DFT results

an optimally tuned hybrid (PBE-based) gives Sc3AlO6 in R-3 a computed Eg,dir − Eg,fund (OT hybrid functional) of 0.04 eV, a tuned amount of Fock exchange in the short range of 28.4 % and a WF spread Ω for the orbital used to tune the hybrid of 1.03 Å². r2SCAN predicts that the (211) surface of Au2MnAl in Fm-3m has a WF of 4.41 eV. HSE06 gives Na2ZnSe2 in Ibam a computed band gap of 2.94 eV. When it is measured, the band gap is 2.9 eV (powder, diffuse reflectance). r2SCAN gives the (111) surface plane of MnFeGa2 in P4/mmm a specific surface energy of 1.27 J m⁻². r²SCAN+U gives CaV4O9 in P4/n a ΔEf of -2.66 eV atom⁻¹. LDA predicts that pilsenite (Bi4Te3) in R-3m has a computed band gap of 0.00 eV. r²SCAN+rVV10 predicts that the (010) surface plane of In3Sb2Te in Immm has a specific surface energy of 0.44 J m⁻². r²SCAN+rVV10 gives Cs3Bi in Fm-3m a compression modulus of 12 GPa. derived from AMSET without the carriers' screening of phonons (r²SCAN's bands fitted to HSE06's, with spin-orbit coupling), and from the phonons' Boltzmann equation (r²SCAN+rVV10) predicts that Ag2InAlTe4 in I-4 has a peak dimensionless figure of merit for electron carriers at room temperature with the calculated phonon thermal conductivity κph of 0.087. Eliashberg theory (on r²SCAN's linear response, with PBEsol's spin-orbit correction) gives ScHfRuRh in F-43m (spin-orbit: if heavy) a r2SCAN-based isotropic Migdal–Eliashberg critical temperature corrected for spin-orbit interaction where applicable of 0.0 K, a Tc (anisotropic Eliashberg, r2SCAN, any SOC correction included) of 0.0 K, an electron-phonon coupling constant of 0.12, an Allen–Dynes logarithmic average frequency of 17.8 meV, a Sommerfeld coefficient γ (r2SCAN, SOC-corrected where applicable) of 2.75 mJ/(mol K²) and a λ⟨ω²⟩ (r2SCAN, with any SOC correction) of 46 meV². HSE06 gives KGa3 in I-4m2 a computed minimum direct band gap of 0.68 eV. AMSET without the carriers' screening of phonons (r²SCAN's bands fitted to HSE06's, with spin-orbit coupling) gives MgCd2Te3 in Cc a thermoelectric power from AMSET for 10¹⁹ electrons/cm³ at 900 K of -200 μV/K, a 1/τ_POP (electrons, pure crystal, 900 K) of 118.5 per ps and a Fröhlich scattering fraction for electrons in the impurity-free crystal at 900 K of 94 %. r2SCAN predicts that BaPd2P2 in I4/mmm has a computed band gap of 0.00 eV. r²SCAN+rVV10 gives the (110) surface plane of Cs2HgSbBr6 in Fm-3m a WF of 5.17 eV. HSE06 predicts that cerussite (PbCO3) in Pnma has a total magnetic moment per atom of 0.00 Bohr magnetons per atom. a photodiode's simulation (drift-diffusion from r²SCAN+rVV10 and HSE06, with an input set by hand) gives defect chalcopyrite HgIn2Te4 in I-4 (wavelength: 670, thickness: 2500, diameter: 30, bias: 5, gap: HSE06, bands: semilocal, electron mobility: 350, hole mobility: 50, permittivity: 12.3, shift: 0.4) (remark: with an input set by hand) a photodiode 3 dB bandwidth of 9.58 GHz, a photodiode quantum efficiency (QE) at 670 nm of 100 %, a bandwidth-efficiency product (BEP) of 9.57 GHz and a photocurrent density at saturation of 975.9 A/cm². r²SCAN+U gives CaFe3Si4O12 in P21 a modulus of elasticity in shear of 54 GPa and a Young's modulus E of 139 GPa. r2SCAN gives Y6CoNi in Pmc21 a ΔEf of -0.12 eV atom⁻¹. Boltzmann equation in r²SCAN, with Ba's mass set to 87.6 gives Ba3Ga3TaSi2O14 in P321 (temperature: 300, mass of: Ba, mass: 87.6) an average lattice thermal conductivity at room temperature (BTE, r2SCAN) with the atomic mass of one element changed of 2.85 W/(m·K), a lattice thermal conductivity along the most conductive direction at room temperature (BTE, r2SCAN, atomic mass of one element changed) of 3.67 W/(m·K), a lattice thermal conductivity along the least conductive direction at room temperature (BTE, r2SCAN, one element's atomic mass modified) of 2.44 W/(m·K), a lattice thermal conductivity anisotropy κ_max/κ_min at room temperature with one element's mass changed (BTE, r2SCAN) of 1.50, a r2SCAN BTE isotope-pure κph at room temperature, averaged over directions, with one element assigned a different mass of 2.86 W/(m·K) and an average frequency-normalised phonon broadening at room temperature from Boltzmann transport in r2SCAN with a modified mass for one element of 2.36 %. r2SCAN predicts that Ca2Mg2As2O in C2/m has a ρ of 3.48 g/cm3, a ΔE vs. competing phases of 167 meV atom⁻¹ and an atomization energy per atom of 3.90 eV atom⁻¹. r2SCAN gives Fe3Co3Ga2B in P-62m a total magnetic moment per atom of 1.37 Bohr magnetons per atom. Boltzmann equation in r²SCAN+rVV10 predicts that MgSnP2 in I-42d has a coherence fraction κC/(κP + κC) at room temperature from r2SCAN BTE calculations of 0.71 %, a κL,max/κL,min (r2SCAN+vdW, 300 K) of 1.13, a κ_lat along the lowest-conductivity axis (T = 300 K, r2SCAN+rVV10) of 17.92 W/(m·K), a r2SCAN+vdW average phonon linewidth-to-frequency ratio at room temperature of 0.8 % and a direction-averaged lattice contribution to the thermal conductivity at room temperature from Boltzmann transport theory at the r2SCAN level of 18.70 W/(m·K). r²SCAN+D4 gives the (0001) surface plane of IrPt in R-3m a specific surface energy of 1.79 J m⁻². r²SCAN+rVV10 gives Cs2Sb3Te6 in C2/m a transport spin polarization (negative if minority spins dominate) of 0.00 %, a vF (rms) of 3.28 10⁵ m/s, a ħω_p (minimum over directions) of 1.14 eV, a product of bulk resistivity and electron mean free path of 55.5 10⁻¹⁶ Ω m², a ρ0λ along the optimal transport axis of 37.7 10⁻¹⁶ Ω m² and a resistivity–mean free path product along the least favorable axis of 118.6 10⁻¹⁶ Ω m².